Crystal & Symmetry & System & Functional & Cell volume per atom [Å³ per atom] & lab value \\
\hline
Fr$_{2}$AsCl$_{5}$ & I4mm & - & GGA-PBEsol & 35.4 & - \\
Cu$_{5}$Mg & P6/mmm & - & DFT-LDA & 13.2 & - \\
InZnNiTi & F$\bar{4}$3m & - & GGA-PBEsol & 14.8 & - \\
Mo$_{3}$V$_{3}$Sb$_{2}$ & R32 & - & PET-OMat-S (machine-learned potential) & 15.8 & - \\
AlVB & Cmcm & - & r2SCAN+SOC & 10.8 & - \\
Al$_{2}$InScN$_{4}$ & I$\bar{4}$ & - & PET-OMAD-S (machine-learned potential) & 12.5 & - \\
SnTe & R3m & - & r²SCAN & 32.9 & SnTe (Fm-3m): volume = 31.11 Å³/atom (diffraction) \\
cubic TiS2 & Fd-3m & - & OFR2 & 19.0 & TiS2 (C2/m): volume = 39.12 Å³/atom (diffraction) \\
Mg$_{4}$S$_{2}$SeTe & I$\bar{4}$2m & - & MACE-MPA-0 (machine-learned potential) & 26.9 & - \\
Al$_{2}$GaBP$_{4}$ & Pm & - & PET-OMAD-S (machine-learned potential) & 17.8 & - \\
SnHf$_{2}$Sb$_{3}$ & P$\bar{4}$m2 & under biaxial strain of +2.25% in the (100) plane & HISS & 24.0 & - \\
HgBaSe$_{2}$ & Amm2 & uniaxially strained by -1% along [100] & PET-MAD-S 1.6 (machine-learned potential) & 31.9 & unstrained HgBaSe2 (Pmc21): volume = 30.76 Å³/atom (153 K, diffraction) \\
In3TeIS & P3m1 & - & GGA-PBEsol & 29.0 & - \\
InAuPd$_{2}$ & P4/mmm & - & AM05 & 16.3 & - \\
YScHf & I4mm & - & SevenNet-l3i5 (machine-learned potential) & 25.9 & - \\
Ge$_{2}$Si & I4/mcm & - & SevenNet-l3i5 (machine-learned potential) & 18.3 & - \\